Simulation summary

compound & space group & case & functional & remark & result & experiment \\
\hline
MnCoSi & Pnma & - & optB88-vdW & - & net spin moment 1.04 μ_B/atom & - \\
cubic SrNbO$_{3}$ & - & - & HSE06 & doubtful: it includes the strain energy of another functional's geometry & formation energy -2.87 eV per atom & - \\
HoCsS$_{2}$ & R$\bar{3}$m & - & TASK & not the ground state & net spin moment 1.00 μ_B/atom & - \\
USbSe & P4/nmm & - & LDA+SOC & - & net spin moment 0.58 μ_B/atom & saturation moment per atom = 0.56 μB (5 K, spontaneous moment from easy-axis magnetisation) \\
CoRuNiAl & P4/nmm & SL with (m, n) = (1, 1) & r2SCAN+SOC & - & calculated E$_{gap}$ 0.00 eV & - \\
Hf$_{2}$ZnN & Cmcm & - & r2SCAN & - & atomic volume 15.0 Å³/atom & - \\
Cs$_{2}$BiSbTe$_{4}$ & Pm & SL with (m, n) = (1, 1) & HSE06 & - & formation energy -0.62 eV per atom & - \\
YbPtPb$_{2}$ & P4/mmm & - & PBEsol & - & frequency of the highest optical mode at Γ in the computed cell 127.8 cm-1; Poisson's ratio from the Hill-averaged bulk and shear moduli 0.339; isotropic aggregate V$_{P}$ 2.766 km/s; transverse elastic wave velocity in the polycrystal 1.364 km/s; Debye temperature from elastic wave velocities 161.5 K & - \\
CsLaS$_{2}$ & R$\bar{3}$m & - & r2SCAN & - & electron band mass 0.58 m0 & - \\
chalcopyrite ZnSnAs2 & I-42d & - & r2SCAN & - & atomic volume 25.3 Å³/atom & volume = 25.04 Å³/atom (diffraction) \\
AgCuAuI2Br2 & P-4 & 2 + 2 superlattice & r2SCAN & - & mass density 6.067 g/cm³; nearest-neighbor distance averaged over all atoms 2.555 Å; a 6.171 Å; lattice parameter c 11.24 Å; average distance from I to its 3 nearest neighbors 2.689 Å; average distance from Br to its 3 nearest neighbors 2.628 Å & - \\
Fe$_{6}$AlGa & Pmmm & SL with (m, n) = (3, 3) & HSE06 & doubtful: the cells may be in different spin or electronic states, so their differences needn't come from the stated change & N(E) within ~0.4 eV of E$_{F}$ 0.389 states/eV per atom; DOS spin polarization near E$_{F}$ -38.80 %; largest on-site spin moment 3.038 μ_B & - \\
ScCoBC & Pmm2 & SL with (m, n) = (3, 3) & MACE-MPA-0 (machine-learned potential) & - & formation energy -0.34 eV per atom & - \\
L12 TiIr$_{3}$ & Pm$\bar{3}$m & - & HSE06 & - & calculated E$_{gap}$ 0.00 eV & - \\
Mn2FeIr2CoGa2 & P-4m2 & - & PBEsol+DMFT & - & max. long-lived d moment (PM state) 3.422 μ_B; largest instantaneous d-shell moment m$_{inst}$ 3.618 μ_B & - \\
Co$_{2}$SiGe & Pm & SL with (m, n) = (4, 4) & PBEsol & - & N(E) within ~0.4 eV of E$_{F}$ 0.613 states/eV per atom & - \\
V$_{6}$PdPt & P$\bar{4}$m2 & SL with (m, n) = (2, 2) & PBEsol & - & formation energy -0.30 eV per atom & - \\
Hf$_{2}$ZrSnS$_{7}$Te & Cm & SL with (m, n) = (1, 1) & r2SCAN+D3(BJ) & - & atomic volume 24.0 Å³/atom & - \\
BaPbBr & R$\bar{3}$m & - & r2SCAN & - & atomic volume 38.2 Å³/atom & - \\
HfTiPd$_{2}$Ni$_{2}$Al$_{2}$ & Pmn2$_{1}$ & SL with (m, n) = (2, 2) & r2SCAN & - & atomic volume 14.5 Å³/atom & - \\
SrFeO$_{2}$ & Cmcm & - & HISS & - & net spin moment 1.00 μ_B/atom & - \\
CsRbCd$_{2}$SbBi & Pmm2 & SL with (m, n) = (1, 1) & OFR2 & doubtful: it includes the strain energy of another functional's geometry & formation energy -0.42 eV per atom & - \\
molybdenum diarsenide & Cmc2$_{1}$ & - & r2SCAN & - & atomic volume 17.1 Å³/atom & MoAs2 (C2): volume = 16.77 Å³/atom (diffraction) \\
V$_{2}$Co$_{3}$Rh$_{3}$ & R$\bar{3}$m & SL with (m, n) = (1, 1) & RPA@r2SCAN & - & formation energy -0.20 eV per atom & - \\